Calculated properties

Task: estimate the GW (G₀W₀@LDA) result for tetragonal HfO2 [P42/nmc, tetragonal] (uniaxially strained by +1.5% along [100]).
Answer: calculated min. direct gap 6.437 eV
When unstrained HfO2 (monoclinic, P21/c) is measured, the smallest direct gap is 5.61 eV (powder, 300 K, diffuse reflectance).

Q: What does PBEsol give for trigonal AlIn3SbAs3 [P3m1, trigonal]?
A: The lowest zone-center optical phonon frequency (negative if imaginary) is 29.09 cm^-1.